First-principles data

* Cd5PbS3Te3 [Cm], v(Te)^{0} (next to 2 Cd and 2 Pb), supercell size: 36 atoms: GW (G0W0@PBEsol) calculated widest gap near the Fermi level 1.002 eV, calculated gap between filled and empty levels 1.002 eV
* C11b AlCr2: vdW-DF3-opt2 density of states within about 0.4 eV of the Fermi level 0.784 states/eV per atom
* CsGaSe2 [C2/c], (100) surface, 10.5 Å film: HISS electron affinity 2.32 eV
* AlCaGaZn2 [I-4m2]: PET-OMat-S (machine-learned potential) formation energy -0.30 eV per atom
* Bi2Sb4SeTe8 [Cm]: PET-OMat-S+D3(BJ) (machine-learned potential) volume 32.0 Å³ per atom
* CaSn2SrTe4 [P2/m], Bi(Sn) (site 1 of 2), 1 in every 8 substituted: r²SCAN substitution energy 1.28 eV
* stannite Cu2HgSnTe4, Sc(Sn), 1 in every 4 substituted: WC (remark: doubtful: it includes the strain energy of another functional's geometry) substitution energy -1.62 eV
* Cu2InSc2(100) [P4/mbm], d_slab = 14.3 Å: r²SCAN work function 3.41 eV
* HfTiCu [I4mm], (110) surface, 8.6 Å film: HSE work function 4.07 eV
* Ge7Se8Sn [Pm], v(Ge)^{0} (site 1 of 7), 32-atom supercell, elemental reference states: HSE (remark: doubtful: it includes the strain energy of another functional's geometry) formation energy 2.05 eV
* AuNiPd2(10-10) [R-3m], d_slab = 5.6 Å: r²SCAN work function 4.88 eV
* Sc4CdGa11 [Ama2], far pair: r²SCAN shortest distance between the two Cd atoms 5.038 Å
* Cu3Ni2Y2(100) [C2/m], d_slab = 13.2 Å: r²SCAN calculated band gap 0.00 eV
* InSr3Zn(001) [Cmcm], d_slab = 8.5 Å: rev-vdW-DF2 work function 3.05 eV
* CaGa4O7 [C2/c], Ti(Ga) (site 2 of 2), 1 in every 8 substituted: HSE (remark: doubtful: it includes the strain energy of another functional's geometry) substitution energy -2.07 eV
* CdZn5Te6 [P-4m2]: r²SCAN lattice constant a 4.370 Å, lattice constant c 18.64 Å
* SrRu2O6 [P-31m], (11-20) surface, 5.2 Å film: HSEsol calculated smallest direct gap 0.911 eV [experiment: bulk SrRu2O6 (P-31m): band gap = 0.4 eV (single crystal, 10 K, Ru L3 RIXS)]
* Co2Ge4La3 [C2/m], As(Ge) (3-fold site), 1 in every 12 substituted: LDA density of states within about 0.4 eV of the Fermi level 0.677 states/eV per atom
* 1T-PtSe2 [P-3m1], Mg substituting for Pt, 1 in 9: HSE06+D3(BJ) density of states within about 0.4 eV of the Fermi level 0.190 states/eV per atom
* Nb5Si6Ti5 [Amm2]: r²SCAN lattice constant a 5.103 Å, lattice constant b 13.19 Å, lattice constant c 7.397 Å
* Ta3W [R-3m], v(Ta)^{0}, supercell size: 32 atoms: r2SCAN+SOC density of states within about 0.4 eV of the Fermi level 1.005 states/eV per atom
* La2Pd4As3P [P-4m2], neutral Pd vacancy (site 2 of 3), 40-atom cell, from the pure elements: OFR2 (remark: doubtful: it includes the strain energy of another functional's geometry) formation energy 1.14 eV
* As2Ba4ClI [P2/m], Se(Cl), 1 in every 4 substituted: GAM (remark: doubtful: it includes the strain energy of another functional's geometry) substitution energy 1.38 eV
* Ge2N4Sn [I-42d], Bi(Sn), 1 in every 4 substituted: LDA (remark: doubtful: the moment doesn't fit the electron count, so bands are partly filled on this k-mesh) net spin moment of the cell 0.777 μB, largest spin moment on one atom 0.095 μB
* Al4Co5Cu3Mn4 [P-43m]: GGA-PBEsol formation energy -0.22 eV per atom
* As5Ga5In2P2 [Imm2], v(In)^{0} (next to 4 As), supercell size: 28 atoms: r²SCAN calculated widest gap near the Fermi level 0.710 eV, calculated gap between filled and empty levels 0.000 eV
* CdPb4STe4 [C2/m], v(Pb)^{0} (next to 6 Te), 30-atom supercell, elemental reference states: MACE-MPA-0 (machine-learned potential) formation energy 1.35 eV
* Ge2NiZr2 [C2/m]: HSE density of states within about 0.4 eV of the Fermi level 0.373 states/eV per atom
* YVGe [P4/nmm]: r²SCAN (remark: doubtful) net magnetic moment 0.19 μB per atom
* CuO6Y3(110) [P-1], d_slab = 11.5 Å: SevenNet-l3i5 (machine-learned potential) surface energy 0.97 J/m²
* BiSbSc2Ti2 [I4mm], Pb(Sb), 1 in every 5 substituted: r2SCAN+SOC density of states within about 0.4 eV of the Fermi level 1.088 states/eV per atom
* Gd2S3 [Pnma]: GGA-PBEsol lattice constant a 7.243 Å, lattice constant b 3.897 Å, lattice constant c 15.06 Å, density 6.418 g/cm³, mean distance to the nearest neighbour 2.738 Å, shortest distance between two atoms 2.728 Å [experiment: a = 7.342, b = 3.932, c = 15.284 Å (293 K, diffraction, on the paper's own axes), density = 6.175 g/cm³ (orthorhombic)]